Simulation summary

DFT (r2SCAN) predicts that the (010) surface of chromium gallium antimonide CrGa2Sb2 (#72) (t_film = 17.5 Å) has a near-Fermi-level density of states (DOS, window half-width ≈ 0.2 eV) of 0.234 states/eV per atom, a spin polarisation in the vicinity of the Fermi level of -35.97 % and a largest on-site spin moment of 2.457 μ_B.
MS1 predicts that the (100) surface of zirconium tantalum carbide ZrTaC2 (#129) (t_film = 4.8 Å) (remark: doubtful: it includes the strain energy of another functional's geometry) has an E_surf of 3.33 J m-2.
hybrid DFT (HSE06) predicts that a sheet of HgSe has an ionisation energy of 5.54 eV.
DFT (r2SCAN) gives La3Pt2Si4 (C2/m) a formation energy of -1.13 eV/atom.
r2SCAN+D3(BJ) predicts that a neutral S monovacancy (3-fold site) in rubidium calcium zinc sulfide Rb2CaZn2S4 (#12) (relative to the pure elements, supercell of 36 atoms) has a formation energy of 3.80 eV.
DFT (r2SCAN) predicts that Na2MgIrO4 (P2/m) has a formation energy of -1.77 eV/atom.
DFT (r2SCAN) predicts that the manganese silicide Mn3Si (#225) (remark: doubtful: the cells may be in different spin or electronic states, so their differences needn't come from the stated change) has a near-Fermi-level density of states (DOS, window half-width ≈ 0.4 eV) of 0.595 states/eV per atom, a spin polarisation in the vicinity of the Fermi level of -43.65 % and a largest on-site spin moment of 1.653 μ_B. Experiment gives it an ordered moment of 0.19 μB (DO3, for Mn, A,C site).
DFT-PBEsol gives the (110) fluorite NpO2 surface (t_film = 9.4 Å) (remark: doubtful) a calculated band gap of 0.00 eV. Measurements on NpO2 (Fm-3m) find an optical gap of 2.85 eV (give or take 0.1, at room temperature, by optical absorption, on an epitaxial film).
HSEsol predicts that HgGaTeI (P3m1) has a conduction-band effective mass of 0.13 m0.
DFT-PBEsol gives a film with its surfaces parallel to the (001) planes of intermetallic Pt3AgCu8 (approx. thickness: 13 Å, orientation: {111} (parent cubic basis), substitution: Ni for outermost Cu) (remark: doubtful: the cells may differ in a second way, such as a distortion that only some of them made, so their differences needn't come from the stated change) a near-Fermi-level density of states (DOS, window half-width ≈ 0.2 eV) of 0.677 states/eV per atom.
mBEEF predicts that the (10-10) surface of MgPt2Ga (P63/mmc) (11.0 Å film) has a near-Fermi-level density of states (DOS, window half-width ≈ 0.2 eV) of 0.393 states/eV per atom.
DFT-PBEsol gives a film with its surfaces parallel to the (11-20) planes of copper iron antimonide CuFeSb (thickness ~8 Å, Ag replacing the outermost Cu atoms) a work function Φ of 4.46 eV.
DFT-PBEsol predicts that the copper tin sulfide Cu2SnS3 (#44) has a volume of 19.5 A^3/atom. Experimentally, Cu2SnS3 (Cc) has a volume of 20.11 Å³/atom (diffraction).
DD-RSH-CAM gives substitutional Se on the Cl site (4-fold site) in MgH2OCl2 (#62) (Se doping level: 12.5%) a calculated electronic gap between occupied and empty levels of 0.000 eV.
DFT-PBEsol gives a neutral Cu-on-Lu antisite in LuCuO2 (P63/mmc) (32-atom cell, from the pure elements) a formation energy of 8.47 eV.
SevenNet-l3i5 (machine-learned potential) gives substitutional P on the Si site (site 4 of 6) in Si11C (#115) (site fraction 1/44) a substitution energy of 0.22 eV.